MACE-MPA-0 (machine-learned potential) gives ThCuAsO [P4/nmm, tetragonal] a volume per atom of 16.6 Å³/atom.
DFT-PBEsol gives CoPdNi2 [R3m, rhombohedral] a volume per atom of 11.6 Å³/atom.
DFT-r2SCAN predicts that Ta3C2N [Ama2, orthorhombic] has a volume per atom of 11.9 Å³/atom.
DFT-PBEsol gives VNi6Ge6 [P6/mmm, hexagonal] a volume per atom of 12.7 Å³/atom.
MS1 predicts that Ba3Bi2S8 [P-3m1, trigonal] has a volume per atom of 30.8 Å³/atom.
MACE-MPA-0 (machine-learned potential) predicts that Hf2ZrFe6Al3 [Immm, orthorhombic] has a volume per atom of 13.8 Å³/atom.
PET-MAD-S 1.6 (machine-learned potential) predicts that AgCu7 [P2/m] has a volume per atom of 12.2 Å³/atom.
DFT-HSE06 predicts that Y4Cu4O4SeS3 [I4mm] has a volume per atom of 15.6 Å³/atom.
DFT-PBEsol predicts that Ba2In2O5 [C2/m, monoclinic] has a volume per atom of 16.9 Å³/atom. Experimentally, Ba2In2O5 (Ima2) has a volume of 16.97 Å³/atom (diffraction).
MACE-MPA-0 (machine-learned potential) predicts that MnPd2Ga [I4/mmm, tetragonal] has a volume per atom of 14.9 Å³/atom.
PET-OMAD-S+D3(BJ) (machine-learned potential) gives ordered CdSe0.5S0.25Te0.25 [Cm, monoclinic] a volume per atom of 27.7 Å³/atom.
MACE-MPA-0 (machine-learned potential) gives ordered Ga0.4Al0.6Sb0.8P0.2 [Cm, monoclinic] a volume per atom of 27.8 Å³/atom.